DFT results

At the PBE0 level, Ba₄B₁₁O₂₀F [Cmc2₁, no. 36] (structure from r2SCAN relaxation) shows a calculated band gap of 7.5 eV.
At the revPBE level, thorium oxytelluride [P4/nmm, no. 129] (remark: it relaxed far from the starting structure) shows a volume of 34 Å³/atom. Experiment gives it a volume of 21.47 Å³/atom (diffraction).
According to HISS, Ba2InSbSe5 [Cmc21] (on the r2SCAN+rVV10 structure) has a calculated band gap of 1.7 eV. Experiment gives it a band gap of 1.92 eV (powder).
According to hybrid DFT (HSE06), Y3Fe5O12 [Ia-3d] (on the r2SCAN structure) (remark: on the structure from r²SCAN, of the electrons alone, at long wavelengths) has a refractive index of 2.14 and a birefringence of 0.000. As measured, it has a refractive index of 2.168 (single crystal, at 3000 nm, minimum deviation).
According to r2SCAN+U, Ca2Fe2O5 [Pnma] (remark: in its own antiferromagnetic order) has a magnetic moment of 0.0 μB/atom.
According to PBE0, barium zinc oxysulfide [Cmcm, no. 63] has a volume of 20 Å³/atom. Measurements on BaZnOS (Cmcm) find a volume of 19.47 Å³/atom (240 K, diffraction).
According to PBE0, inverse spinel iron orthotitanate [Imma, no. 74] has a calculated least direct gap of 2.22 eV. As measured, Fe2TiO4 (Fd-3m) has a band gap of 2.2 eV.
According to BEEF-vdW, antiferroelectric potassium cyanide has an isotropic shear modulus of 5.70 GPa, an isotropic Young's modulus of 15.3 GPa and an isotropic Poisson's ratio of 0.341.